DFT-PBEsol run on beta-brass (ZnCu) finished: density = 8.656 g/cm3, mean nearest-neighbour (NN) spacing = 2.523 Å, lattice parameter a = 2.914 Å, average distance from the Cu site to its 8 nearest neighbors = 2.523 Å; vs experimental value: density = 8.32 g/cm³ (zhanghengite, calculated from X-ray cell), a = 2.94 Å (β-brass, CsCl type, 298 K)
PBE+D3(BJ) run on ordered AlTe₀.₂₅Se₀.₅S₀.₂₅ (P3m1, no. 156) finished: density = 3.521 g/cm3, mean nearest-neighbour (NN) spacing = 2.470 Å, lattice parameter a = 3.770 Å, cell length c = 32.61 Å, average distance from the Al site to its 4 nearest neighbors = 2.498 Å
rVV10 run on Ge2SbGaTe5 (P3m1), P3m1 order with 30% unlike pairs finished: density = 5.920 g/cm3, mean nearest-neighbour (NN) spacing = 2.935 Å, lattice parameter a = 4.254 Å, cell length c = 34.89 Å
DFT-PBEsol run on TiHf₂C₂O (I4/mmm, no. 139) finished: density = 10.74 g/cm3, mean nearest-neighbour (NN) spacing = 2.175 Å, lattice parameter a = 3.210 Å, cell length c = 13.35 Å, average distance from the C site to its 6 nearest neighbors = 2.257 Å
DFT-PBE run on NiAs-type scandium monotelluride (P6₃/mmc, no. 194) finished: density = 5.564 g/cm3, mean nearest-neighbour (NN) spacing = 2.954 Å, lattice parameter a = 4.122 Å, cell length c = 6.998 Å, average distance from the Sc site to its 6 nearest neighbors = 2.954 Å; vs experimental value: density = 5.65 g/cm³ (hexagonal, 298 K), a = 4.12, c = 6.748 Å (NiAs type, 298 K)
DFT-PBEsol run on Pb2SiGe3 (P3m1) finished: density = 6.556 g/cm3, mean nearest-neighbour (NN) spacing = 2.507 Å, lattice parameter a = 4.275 Å, cell length c = 10.57 Å, average distance from the Pb site to its 4 nearest neighbors = 2.740 Å
DFT-PBE run on ordered Cd₀.₅Zn₀.₅S (R3m, no. 160) finished: density = 4.366 g/cm3, mean nearest-neighbour (NN) spacing = 2.408 Å, lattice parameter a = 4.008 Å, cell length c = 19.84 Å, average distance from the S site to its 4 nearest neighbors = 2.466 Å
DFT-PBEsol run on ordered Hf₀.₂₅Zr₀.₇₅N (Pm-3m, no. 221) finished: density = 9.025 g/cm3, mean nearest-neighbour (NN) spacing = 2.269 Å, lattice parameter a = 4.539 Å, average distance from the Zr site to its 6 nearest neighbors = 2.269 Å
r2SCAN+D3(BJ) run on tetradymite-type Bi2SeTe2 (R-3m) finished: density = 7.584 g/cm3, mean nearest-neighbour (NN) spacing = 3.052 Å, lattice parameter a = 4.303 Å, cell length c = 30.82 Å, shortest interatomic distance involving Bi = 3.042 Å; vs experimental value: density = 7.5 g/cm³ (kawazulite), a = 4.28, c = 29.86 Å (tetradymite type, hexagonal axes)
DFT-PBEsol run on Ni2HgSn (P-3m1) finished: density = 10.78 g/cm3, mean nearest-neighbour (NN) spacing = 2.601 Å, lattice parameter a = 5.187 Å, cell length c = 8.658 Å
DFT-PBEsol run on ordered In₀.₇₅Al₀.₂₅P₀.₂₅Sb₀.₇₅ (R3m, no. 160) finished: density = 6.517 g/cm3, mean nearest-neighbour (NN) spacing = 2.846 Å, lattice parameter a = 3.952 Å, cell length c = 43.39 Å, average distance from the P site to its 6 nearest neighbors = 2.692 Å
DFT-PBE run on HgW₆SiSe₆ (P-6, no. 174) finished: density = 10.09 g/cm3, mean nearest-neighbour (NN) spacing = 2.701 Å, lattice parameter a = 8.685 Å, cell length c = 4.550 Å, average distance from the Hg site to its 12 nearest neighbors = 3.410 Å
r2SCAN+rVV10 run on HgSnSe₂ (P-6m2, no. 187) finished: density = 5.700 g/cm3, mean nearest-neighbour (NN) spacing = 2.668 Å, lattice parameter a = 4.223 Å, average distance from the Hg site to its 3 nearest neighbors = 2.540 Å
DFT-PBE run on CuAu-I ordered InGaAs2 (P-4m2) finished: density = 5.212 g/cm3, mean nearest-neighbour (NN) spacing = 2.555 Å, lattice parameter a = 4.215 Å, cell length c = 5.997 Å, average distance from the As site to its 4 nearest neighbors = 2.588 Å
DFT-PBE run on spinel zinc thiochromite, -1.5% uniaxial deformation along [001] finished: density = 3.933 g/cm3, mean nearest-neighbour (NN) spacing = 2.364 Å, min. Cr–1NN distance = 2.396 Å, maximum first-shell Cr–neighbour separation r_max = 2.409 Å, mean transverse strain ε_trans = 0.506 %; vs experimental value: unstrained ZnCr2S4 (kalininite, Fd-3m): density = 4.04 g/cm³
DFT-PBEsol run on RuWGeSi₃ (P4mm, no. 99) finished: density = 8.993 g/cm3, mean nearest-neighbour (NN) spacing = 2.519 Å, lattice parameter a = 3.240 Å, cell length c = 7.773 Å, average distance from the Ru site to its 10 nearest neighbors = 2.591 Å
DFT-PBEsol run on InAlO3 (R3c) finished: density = 6.171 g/cm3, mean nearest-neighbour (NN) spacing = 1.935 Å, lattice parameter a = 5.151 Å, cell length c = 13.34 Å, average distance from the In site to its 6 nearest neighbors = 2.195 Å
DFT-PBE run on In₃Lu (Pm-3m, no. 221) finished: density = 8.792 g/cm3, mean nearest-neighbour (NN) spacing = 3.261 Å, lattice parameter a = 4.612 Å, average distance from the In site to its 12 nearest neighbors = 3.261 Å; vs experimental value: a = 4.553 Å (diffraction)
DFT-PBEsol run on AlMn₂B (Pmn2₁, no. 31) finished: density = 5.679 g/cm3, mean nearest-neighbour (NN) spacing = 2.091 Å, lattice parameter a = 2.803 Å, unit-cell edge length b = 6.492 Å, cell length c = 4.745 Å, average distance from the Al site to its 9 nearest neighbors = 2.454 Å
DFT-PBEsol run on Ag₂S (silver sulfide) (P2₁/m, no. 11) finished: density = 7.069 g/cm3, mean nearest-neighbour (NN) spacing = 2.416 Å, lattice parameter a = 4.180 Å, unit-cell edge length b = 7.211 Å, cell length c = 4.180 Å, β (conventional cell) = 112.5 degrees; vs experimental value: Ag2S (P21/c): density = 7.326 g/cm³ (298 K)
DFT (LDA) run on NiPdSi₂ (Pmn2₁, no. 31) finished: density = 7.069 g/cm3, mean nearest-neighbour (NN) spacing = 2.315 Å, lattice parameter a = 3.384 Å, unit-cell edge length b = 5.323 Å, cell length c = 5.772 Å, average distance from the Si site to its 8 nearest neighbors = 2.479 Å
PBE+D3(BJ) run on InBNP (Cm, no. 8) finished: density = 4.411 g/cm3, mean nearest-neighbour (NN) spacing = 1.700 Å, lattice parameter a = 4.142 Å, unit-cell edge length b = 6.128 Å, cell length c = 5.334 Å, β (conventional cell) = 108.4 degrees
DFT-PBEsol run on HfSi₅C₆ (P3m1, no. 156) finished: density = 4.845 g/cm3, mean nearest-neighbour (NN) spacing = 1.911 Å, lattice parameter a = 3.140 Å, cell length c = 15.70 Å, average distance from the Hf site to its 4 nearest neighbors = 2.099 Å
DFT-PBEsol run on HfSnO₄ (Pmn2₁, no. 31) finished: density = 8.137 g/cm3, mean nearest-neighbour (NN) spacing = 2.069 Å, lattice parameter a = 3.203 Å, unit-cell edge length b = 9.592 Å, cell length c = 4.799 Å, average distance from the Hf site to its 6 nearest neighbors = 2.075 Å
DFT-PBE run on InNiO3 (P63/mmc) finished: density = 6.426 g/cm3, mean nearest-neighbour (NN) spacing = 1.954 Å, lattice parameter a = 3.374 Å, cell length c = 11.61 Å, average distance from the Ni site to its 5 nearest neighbors = 1.918 Å
PBE+D3(BJ) run on MoReS₄ (P-3m1, no. 164) finished: density = 6.651 g/cm3, mean nearest-neighbour (NN) spacing = 2.396 Å, lattice parameter a = 3.150 Å, cell length c = 23.85 Å, average distance from the Re site to its 6 nearest neighbors = 2.396 Å
DFT-PBEsol run on ordered In₀.₅Ga₀.₅P (Aem2, no. 39) finished: density = 4.532 g/cm3, mean nearest-neighbour (NN) spacing = 2.401 Å, lattice parameter a = 8.019 Å, unit-cell edge length b = 7.996 Å, cell length c = 11.27 Å
PBE+D3(BJ) run on MoNbS₂Se₂ (P3m1, no. 156) finished: density = 5.934 g/cm3, mean nearest-neighbour (NN) spacing = 2.474 Å, lattice parameter a = 3.286 Å, cell length c = 12.30 Å, average distance from the Mo site to its 6 nearest neighbors = 2.478 Å
DFT-r2SCAN run on Nb₂CSi (Pmc2₁, no. 26) finished: density = 6.596 g/cm3, mean nearest-neighbour (NN) spacing = 2.227 Å, lattice parameter a = 3.178 Å, unit-cell edge length b = 5.656 Å, cell length c = 6.328 Å, average distance from the Nb site to its first coordination shell = 2.720 Å
DFT-PBE run on InAgOS (P3m1, no. 156) finished: density = 5.549 g/cm3, mean nearest-neighbour (NN) spacing = 2.338 Å, lattice parameter a = 3.786 Å, cell length c = 6.525 Å, average distance from the S site to its 4 nearest neighbors = 2.450 Å
DFT-PBE run on Pb2MgS2Se (P3m1) finished: density = 6.454 g/cm3, mean nearest-neighbour (NN) spacing = 2.852 Å, lattice parameter a = 4.107 Å, cell length c = 10.25 Å, average distance from the Mg site to its 6 nearest neighbors = 2.768 Å
DFT-PBE run on β-tin nitride finished: density = 5.699 g/cm3, mean nearest-neighbour (NN) spacing = 2.052 Å, lattice parameter a = 8.938 Å, cell length c = 3.472 Å, average distance from the Sn site to its 4 nearest neighbors = 2.059 Å; vs experimental value: Sn3N4 (γ, spinel, Fd-3m): density = 7.42 g/cm³